## 1T-NiTe2, neutral missing Te atom (v_Te), 27-atom cell
LDA results
electronic density of states near the Fermi level (within about 0.4 eV): 0.565 states/eV per atom

## PtFeNi6 [Fm-3m]
EAM (force field) results
volume per atom: 11.1 Å³/atom

## MoSeTe [P-3m1, #164], under +1.2% of biaxial strain in the (0001) plane (on the ordered crystal's own axes)
HSE06 results
calculated maximum bandgap in the neighbourhood of the Fermi energy: 0.855 eV
calculated occupied-unoccupied gap: 0.855 eV

## Cs3BrI2 [Cmmm], neutral I vacancy, 24-atom cell
PBE+D3(BJ) results
calculated maximum bandgap in the neighbourhood of the Fermi energy: 3.364 eV
calculated occupied-unoccupied gap: 0.000 eV

## zinc-blende CdSe [F-43m], (110) surface, 8.8 Å film
revPBE results
calculated Eg: 1.42 eV
observed: bulk CdSe (sphalerite, F-43m): band gap 1.7 eV (300 K, direct)

## Sc4In3AlN8 [Cm, #8]
r²SCAN+rVV10 results
remark: doubtful: it includes the strain energy of another functional's geometry
formation energy from the elements: -1.28 eV/atom

## (100)-oriented Sn6Ge3PbSi2 surface [C2, #5], 13.3 Å film
PBE results
work function: 4.45 eV

## GeS [R3m], sheet, 2 layers
PBE0@PBE results
calculated Eg: 2.75 eV
observed: GeS (Pnma): band gap 1.6 eV (nanostructure, 60 layers, absorption edge)

## Cd2SSe [P3m1], neutral Se vacancy (site 3 of 3), 36-atom cell, from the pure elements
WC results
remark: doubtful: it includes the strain energy of another functional's geometry
E_form: 2.45 eV

## (10-10)-oriented CdSn2Te3 surface [P-3m1, #164], 15.5 Å film
WC results
VBM depth below vacuum: 4.54 eV

## ordered Zn0.25Cd0.75Te [P-43m, #215]
LDA results
calculated Eg: 0.74 eV

## PbSnI6 [R3, #146], freestanding sheet, 2 layers
HSE03 results
electron affinity (EA): 5.32 eV

## (0001)-oriented SnO2 surface [P3_221, #154], 6.4 Å film
HSE06@PBE results
calculated Eg^dir: 2.916 eV
observed: bulk SnO2 (rutile, P42/mnm): band gap 3.8 eV (powder, UV-vis-NIR diffuse reflectance)

## In3P2As [P3m1], (11-20) surface, 8.4 Å film
r2SCAN results
specific surface energy: 0.64 J m-2

## ordered Sn0.5Ge0.5O2 [I4_1md, #109], Sb substitutional on Sn (Sb_Sn), 16.7% Sb
PBE results
calculated maximum bandgap in the neighbourhood of the Fermi energy: 0.379 eV
calculated occupied-unoccupied gap: 0.000 eV

## 3C-SiC [F-43m], (110) surface, 7.7 Å film, hydrogen-capped
PBE results
calculated Eg: 2.29 eV
observed: bulk SiC (β (cubic, 3C), F-43m): band gap 2.3 eV

## Zn3PbSn2P6 [P-4m2], neutral P vacancy (site 3 of 3), 24-atom cell, from the pure elements
PET-OMat-S (machine-learned potential) results
E_form: 0.62 eV

## ordered Hf0.4Zr0.6S2 [C2/m, #12], freestanding sheet, 1 layer
PBE+D3(BJ) results
remark: doubtful: differences from other cells or methods may come from unequal k-meshes, smearings or other settings
CBM effective mass: 0.49 m_0

## In4Al3GaP4As4 [P1, #1]
PET-OMat-S (machine-learned potential) results
longitudinal wave velocity of the polycrystalline aggregate: 5.012 km/s
transverse sound velocity vt of the polycrystalline aggregate: 2.831 km/s
Debye temperature (elastic): 321.2 K

## AlCu [R-3m], (11-20) surface, 8.3 Å film
LDA results
work function: 4.47 eV

## (100)-oriented KLiZnS2 surface [I-4m2, #119], 7.8 Å film
PET-OMAD-S (machine-learned potential) results
specific surface energy: 0.44 J m-2

## (11-20)-oriented Ti4C3N surface [R-3m, #166], 4.6 Å film
PBE results
mean nearest-neighbour distance: 2.104 angstrom
slab thickness d between the centres of the outermost atoms: 3.114 angstrom
min. internuclear distance: 2.053 angstrom

## (11-20)-oriented Ga2AlP3 surface [P3m1, #156], 3.9 Å film
HSE06@PBE results
electron affinity (EA): 3.44 eV

## Pb4TeS2Se [Pmmm, #47]
HSE06 results
remark: doubtful: it includes the strain energy of another functional's geometry
E_mix (ref. Pb4S3Se and Pb4Te3Se, both Pmmm): 43.38 meV/atom

## Mg3SSeTe [P3m1], (11-20) surface, 4.3 Å film
PBEsol results
remark: doubtful: it includes the strain energy of another functional's geometry
specific surface energy: 0.43 J m-2

## rock-salt NaH
r²SCAN+D3(BJ) results
bulk modulus B: 26 GPa
observed: bulk modulus 19.4 GPa (powder, high-pressure X-ray diffraction)

## (110)-oriented α-KBH4 surface [F-43m, #216], 9.4 Å film
PBE results
VBM depth below vacuum: 6.52 eV

## (100)-oriented BaZnPF surface [P4/nmm, #129], 4.2 Å film
HSE06@PBE results
VBM depth below vacuum: 4.57 eV

## (001)-oriented alpha-cristobalite SiO2 surface [P4_12_12, #92], 8.8 Å film
PBE+D3 results
electron affinity (EA): 4.40 eV
observed: SiO2 (amorphous): electron affinity 0.9 eV (298 K)

## W2MoS3Se3 [Cm], sheet, 2 layers
HSE06@PBE results
calculated Eg^dir: 1.994 eV

## CdCl2-type CoCl2 [R-3m], sheet, 4 layers
rev-vdW-DF2 results
cleavage energy: 0.25 J m-2

## TaGe2 [P6_222, #180]
AM05 results
electronic density of states near the Fermi level (within about 0.2 eV): 0.375 states/eV per atom